Simulation summary

| Formula | Space group | System | Theory | Remark | Result | expt. |
|---|---|---|---|---|---|---|
| BaFe2P2 | I4/mmm | - | PET-OMAD-S (machine-learned potential) | - | elastic stiffness constant C44 52.19 GPa; Poisson's ratio (Voigt–Reuss–Hill average) 0.220; polycrystalline longitudinal sound velocity 5.014 km/s; transverse elastic wave velocity in the polycrystal 3.004 km/s; θD from the mean sound velocity 382.9 K | - |
| Lu2BiSbO6 | R3 | +1% biaxial strain in the (0001) plane | r2SCAN | doubtful | V/N 16.9 Å³ per atom | - |
| Cd3ZnSTe3 | R3m, #160 | -3% biaxial strain parallel to (11-20) | HSE06 | - | lowest optical-branch frequency at the BZ center (negative for an imaginary mode) 24.13 1/cm | - |
| PtRh | Pmmn, #59 | - | r2SCAN | - | λ 0.518; average distance an electron travels between collisions at room temperature 4.809 nm | - |
| Fr2LuAgI6 | Fm-3m, #225 | - | r2SCAN | - | mean electronic dielectric constant ε∞ 4.010; n_avg (long-wavelength limit, mean over directions) 2.002; birefringence Δn (ne − no) 0.000 | - |
| ZnGeP2 | P-4m2, #115 | +2% biaxial strain parallel to (001) | LDA | - | V/N 19.8 Å³ per atom | unstrained ZnGeP2 (I-42d): volume 20.05 Å³/atom (diffraction) |
| LiSr2AgP2 | P-6m2, #187 | - | AM05 | - | V/N 22.2 Å³ per atom | - |
| CaSc2SnO6 | R3, #146 | - | PBEsol | - | hole effective mass (harmonic mean over directions) 2.617 m₀; G_VRH 70.67 GPa; modulus of elasticity (Hill average) 184.5 GPa; elastic stiffness constant C11 278.1 GPa; elastic stiffness constant C12 135.6 GPa | - |
| RbBeSb | P-6m2, #187 | lattice parameters set to KBeSb values | HSEsol | - | calculated band gap Eg 1.35 eV | - |
| RaPdF6 | R-3m, #166 | - | PBEsol | - | formation energy -2.36 eV/atom | - |
| TiO2-II | Pbcn, #60 | -1.5% biaxial strain parallel to (001) | r2SCAN | - | unit cell dimension a 4.478 angstrom; length of lattice vector b 5.431 angstrom; lattice constant c 4.956 angstrom; mass per unit volume 4.402 g cm⁻³; ⟨dNN⟩ 1.865 angstrom; shortest Ti–X distance (X in the first shell) 1.865 angstrom | TiO2 (Pbcn): a = 4.531, b = 5.501, c = 4.906 Å (powder, on the paper's own axes); unstrained TiO2 (srilankite, Pbcn): density 4.39 g/cm³ |
| Cd3ZnS3Te | Pm | +1% biaxial strain in the (010) plane, other dimensions held | LDA | - | elastic strain energy 2.200 meV atom⁻¹; average in-plane normal stress (+ tensile, − compressive) 1.364 GPa | - |
| Hf2Ti2CN | Cmmm, #65 | - | WC | - | D(E) averaged from about 0.2 eV below to about 0.2 eV above EF 0.549 states/eV per atom | - |
| Ba2N2H | C2/c, #15 | - | HSE06 | - | lowest optical-branch frequency at the BZ center (negative for an imaginary mode) 65.13 1/cm | - |
| AgTl3P2Se2 | P-4m2, #115 | - | r2SCAN+D3(BJ) | doubtful: it includes the strain energy of another functional's geometry | formation energy -0.02 eV/atom | - |
| V2Co | I4/mcm, #140 | - | r2SCAN | - | D(E) averaged from about 0.2 eV below to about 0.2 eV above EF 1.083 states/eV per atom | - |